First-principles data

crystal, symmetry, system, observed, method, volume [Å³/atom]
ZrTi2Fe, No. 63, -, -, DFT (r2SCAN), 17
LaYNiS5, No. 12, -, -, r²SCAN+rVV10, 21
Ti2Ni3As4, No. 6, -, -, r²SCAN+rVV10, 15
Ba6AuScHf2Ti2O18, No. 71, -, -, DFT (r2SCAN), 14
PtZnSi, No. 216, -, -, DFT (r2SCAN), 16
Gd3O4, No. 139, -, -, DFT (r2SCAN), 16
MnZr3N5, No. 12, -, -, DFT (r2SCAN), 11
ScMg3TiSb4, No. 31, -, -, r²SCAN+rVV10, 25
Mn6FeIr4Ga, No. 119, -, -, DFT (r2SCAN), 14
cubic Rb2KScF6, -, -, "volume 18.34 Å³/atom (300 K, diffraction)", DFT (r2SCAN), 18
C5H4O3N2S2, No. 2, -, "volume 11.38 Å³/atom (293 K, diffraction)", r²SCAN+rVV10, 11
MnCuAl2, No. 123, -, -, DFT (r2SCAN), 13
HfSiF8, P-421m, -, -, r²SCAN+rVV10, 20
SrP, No. 189, -, volume 28.14 Å³/atom (diffraction), r²SCAN+rVV10, 28
Cu2Ga, No. 11, without spin polarization, -, DFT (r2SCAN), 12
Ga5Ge2Bi, No. 166, -, -, DFT (r2SCAN), 25